At the hybrid DFT (HSE06) level, a neutral Sb vacancy defect (v_Sb) in chalcopyrite ZnGeSb2 (No. 122) (periodic cell with 32 atoms) shows a calculated widest gap near the Fermi level of 0.401 eV and a calculated gap between filled and empty levels of 0.000 eV.
At the r2SCAN+D3(BJ) level, a Si atom occupying an As lattice site (Si_As) in CdSnPAs (No. 24) (1 out of 10) shows a calculated widest gap near the Fermi level of 0.414 eV and a calculated gap between filled and empty levels of 0.000 eV.
According to WC, the neutral O self-interstitial (O_i) in AlSeO4F (No. 2) (periodic cell with 28 atoms) has a calculated widest gap near the Fermi level of 2.466 eV and a calculated gap between filled and empty levels of 2.466 eV.
According to TM, In2B5N7 (No. 8) has a calculated widest gap near the Fermi level of 0.579 eV and a calculated gap between filled and empty levels of 0.579 eV.
According to DFT (r2SCAN), thortveitite (Sc2Si2O7) (C2/m) has a calculated widest gap near the Fermi level of 4.950 eV and a calculated gap between filled and empty levels of 4.950 eV.
At the hybrid DFT (HSE06) level, AuCuGa2O4 (P-6m2) shows a calculated widest gap near the Fermi level of 1.530 eV and a calculated gap between filled and empty levels of 1.530 eV.
According to hybrid DFT (HSE06), Mg3Sc2SiO8 (No. 8) has a calculated widest gap near the Fermi level of 5.651 eV and a calculated gap between filled and empty levels of 5.651 eV.
At the hybrid DFT (HSE06) level, MgHgZnS3 (No. 156) shows a calculated widest gap near the Fermi level of 1.923 eV and a calculated gap between filled and empty levels of 1.923 eV.
According to DD-r2SCANH, a Te atom occupying a Po lattice site (Te_Po) in Rb2PoCl6 (No. 87) (1 out of 4) has a calculated widest gap near the Fermi level of 4.889 eV and a calculated gap between filled and empty levels of 4.889 eV.
At the DFT (r2SCAN) level, Ga7P3As3Sb (No. 8) shows a calculated widest gap near the Fermi level of 0.211 eV and a calculated gap between filled and empty levels of 0.211 eV.
According to DFT (PBEsol), Cs2GeSe3 (No. 12) has a calculated widest gap near the Fermi level of 1.618 eV and a calculated gap between filled and empty levels of 1.618 eV.
According to AM05, a Sc atom occupying a Lu lattice site (Sc_Lu) in lutetium disilicate (Lu2Si2O7) (No. 12) (x_Sc = 25%) has a calculated widest gap near the Fermi level of 4.723 eV and a calculated gap between filled and empty levels of 4.723 eV. As measured, undoped Lu2Si2O7 (C2/m) has an optical gap of 7.15 eV (10 K, exciton peak in synchrotron VUV luminescence excitation).
At the N12-SX level, MgCdZn5O7 (No. 160) shows a calculated widest gap near the Fermi level of 2.147 eV and a calculated gap between filled and empty levels of 2.147 eV.
At the DFT (PBEsol) level, Si substituting for Sb in Ti2FePtSb2 (Fdd2) (1 in 8) (remark: doubtful: the moment doesn't fit the electron count, so bands are partly filled on this k-mesh) shows a calculated widest gap near the Fermi level of 0.722 eV and a calculated gap between filled and empty levels of 0.000 eV.
At the hybrid DFT (HSE06) level, a neutral Al vacancy defect (v_Al) (site 2 of 2) in ordered In0.625Al0.375As (No. 16) (periodic cell with 32 atoms) shows a calculated widest gap near the Fermi level of 0.963 eV and a calculated gap between filled and empty levels of 0.000 eV.
According to sX-LDA, an I atom occupying a Br lattice site (I_Br) in a sheet of C3NH5Br (x_I = 16.7%) (remark: doubtful: the cell isn't fully relaxed) has a calculated widest gap near the Fermi level of 4.382 eV and a calculated gap between filled and empty levels of 4.382 eV.
At the PBE0-1/3 level, the neutral Ag self-interstitial (Ag_i) in KAgCl3 (No. 15) (periodic cell with 30 atoms) (remark: doubtful: a hybrid seldom loses a moment, so this one has probably kept a false state from its start) shows a calculated widest gap near the Fermi level of 3.076 eV, a calculated gap between filled and empty levels of 0.000 eV, a net spin moment of the cell of 0.000 μB and a largest spin moment on one atom of 0.342 μB.
At the hybrid DFT (HSE06) level, a Bi atom occupying a Ge lattice site (Bi_Ge) in perovskite-type cadmium metagermanate (1 out of 8) shows a calculated widest gap near the Fermi level of 1.231 eV, a calculated gap between filled and empty levels of 0.337 eV, a net spin moment of the cell of 1 μB and a largest spin moment on one atom of 0.170 μB.
At the hybrid DFT (HSE06) level, CsCr5S8 (No. 12) (remark: not the ground state) shows a calculated widest gap near the Fermi level of 1.654 eV, a calculated gap between filled and empty levels of 1.654 eV and a largest spin moment on one atom of 3.100 μB.
At the r2SCAN+rVV10 level, Cr substituting for Fe in FeZrBr6 (C2/m) (1 in 4) shows a calculated widest gap near the Fermi level of 1.117 eV and a calculated gap between filled and empty levels of 0.000 eV.
According to hybrid DFT (HSE06), the neutral Li interstitial (Li_i) in RbAg3Te2 (No. 164) (periodic cell with 36 atoms) has a calculated widest gap near the Fermi level of 2.208 eV and a calculated gap between filled and empty levels of 0.000 eV.
According to DFT (r2SCAN), an Ag atom occupying a Zr lattice site (Ag_Zr) in t-zirconium oxide (x_Ag = 12.5%) has a calculated widest gap near the Fermi level of 3.211 eV and a calculated gap between filled and empty levels of 0.406 eV. Experiment gives undoped ZrO2 (tetragonal, P42/nmc) a band gap of 5.8 eV.
According to hybrid DFT (HSE06), tetragonal PbTiO3 (P4mm) has a calculated widest gap near the Fermi level of 3.059 eV and a calculated gap between filled and empty levels of 3.059 eV.
At the HISS level, ordered MgGa1.5Al0.5O4 (No. 12) shows a calculated widest gap near the Fermi level of 6.040 eV and a calculated gap between filled and empty levels of 6.040 eV.